At the r2SCAN level, CuGaBr4 [P-42c] shows a volume of 30 Å3/atom.
At the r²SCAN+rVV10 level, IrBi4I2 [I4/m] shows a volume of 35 Å3/atom.
When SrPtCd (Pnma) is measured, the volume is 24.41 Å³/atom (298 K, diffraction). At the r2SCAN level, SrPtCd [Pnma] shows a volume of 24 Å3/atom.
According to r2SCAN, tetragonal inverse Heusler Mn2FeGa has a volume of 13 Å3/atom.
At the PBE level, Ho3W2B10 [P2/m] shows a volume of 11 Å3/atom.
At the PBE level, Rb2ZnOS [Cmc2_1] shows a volume of 27 Å3/atom.
According to r2SCAN, EuRhPd [Imma] has a volume of 19 Å3/atom.
In the lab, RbMg(CO3)F (P-62m) shows a volume of 13.21 Å³/atom (293 K, diffraction). According to HSE06, RbMg(CO3)F [P-6c2] has a volume of 14 Å3/atom.
According to r2SCAN, Li2B11C3 [Cm] has a volume of 7 Å3/atom.
At the PBE level, LaPt5As [P4/mmm] shows a volume of 18 Å3/atom.
According to r2SCAN, Li2MnS2 [P-3m1] has a volume of 16 Å3/atom.
At the r²SCAN+rVV10 level, Ge3As2Te3 [Cm] shows a volume of 26 Å3/atom.
At the r2SCAN level, Y2PS [R-3m] shows a volume of 22 Å3/atom.
At the r2SCAN level, VCr2Si6 [I4/mmm] shows a volume of 12 Å3/atom.
At the r²SCAN+rVV10 level, Cs2AgFeBr6 [R-3m] shows a volume of 31 Å3/atom.
According to r²SCAN+rVV10, CsTlBr4 [I4_1/a] has a volume of 41 Å3/atom.
According to r²SCAN+U, HgMoF6 [R-3] has a volume of 15 Å3/atom.
Measurements on SbF3 (Ama2) find a volume of 16.76 Å³/atom (diffraction). According to r²SCAN+rVV10, SbF3 [R3m] has a volume of 16 Å3/atom.
At the r²SCAN+rVV10 level, PaO2F [P-3m1] shows a volume of 14 Å3/atom.
At the r2SCAN level, TlAgF6 [P2_1/c] shows a volume of 14 Å3/atom.
According to r2SCAN, MnWF6 [R-3] has a volume of 14 Å3/atom.
According to r²SCAN+U, NiIrO4 [Cmmm] has a volume of 10 Å3/atom.
At the PBE level, ScTi2B2N2 [R-3m] shows a volume of 10 Å3/atom.
According to PBE0, K2Mg(CO3)2 [Cm] has a volume of 13 Å3/atom.